orthorhombic BaSi₂ [Pnma] (-0.75% (010) biaxial strain) was studied in PET-OMAD-S+D3(BJ) (machine-learned potential), where its energy relative to the unstrained structure equals 0.730 meV per atom and its average in-plane stress (tensile positive) equals -0.585 GPa.

Within PBEsol, HfSi [P63/mmc] is found to have a mean atomic volume of 23.3 Å³/atom. In the lab, HfSi (Pnma) shows a volume of 16.97 Å³/atom (diffraction).

Within PBEsol, SnBaK₂I₆ [R3] is found to have an average electron effective mass of 0.78 m_e.

AgCsSe [Cmcm] was studied in HSE06, where its calculated E_g (direct) equals 2.717 eV.

Rb2NaTa3Se9 [P-3m1] was studied in MS2 (remark: doubtful: it includes the strain energy of another functional's geometry), where its E_f equals -0.71 eV per atom.

BiInAg₄ [F4̄3m] was studied in SevenNet-l3i5 (machine-learned potential), where its longitudinal wave velocity of the polycrystalline aggregate equals 2.797 km s⁻¹, its transverse elastic wave velocity in the polycrystal equals 1.065 km s⁻¹ and its elastic Debye temperature θ_D equals 129.4 K.

ζ-Fe2N-type CV₂ (uniaxial [100] strain of +1%) was studied in r2SCAN, where its density of electronic states g(E) within roughly 0.4 eV on either side of the Fermi level equals 0.596 states/eV per atom, its energy relative to the unstrained structure equals 1.146 meV per atom and its uniaxial stress (tension positive) equals 3.423 GPa.

Within DSH, Bi₂Te₃O₁₀ [C2/c] (-2.25% (001) biaxial strain) is found to have a calculated E_g (direct) of 4.912 eV.

CuAl₃W₁₀Ti₂ [Fmm2] (under biaxial strain of +4.5% in the (001) plane, other dimensions fixed) was studied in HISS, where its density of electronic states g(E) within roughly 0.4 eV on either side of the Fermi level equals 0.576 states/eV per atom.

Within HSE06, InS [Pnnm] (uniaxial [001] strain of +1%) is found to have an average electron effective mass of 0.48 m_e. In the lab, unstrained InS (orthorhombic, Pnnm) shows an electron mass of 0.4 m_e.

Cu₂Pd₇ [C2/m] was studied in MACE-MPA-0 (machine-learned potential), where its G_H equals 49.23 GPa, its polycrystalline Young's modulus (Hill) equals 132.6 GPa, its polycrystalline Poisson's ratio ν (Hill average) equals 0.347, its longitudinal wave velocity of the polycrystalline aggregate equals 4.393 km s⁻¹, its transverse elastic wave velocity in the polycrystal equals 2.127 km s⁻¹ and its elastic Debye temperature θ_D equals 290.0 K.

Within r2SCAN, Zn₂OCl₂ [Fddd] (uniaxial [001] strain of +0.5%) (remark: doubtful) is found to have a harmonic average of the effective mass of holes over crystal directions of 1.284 m_e.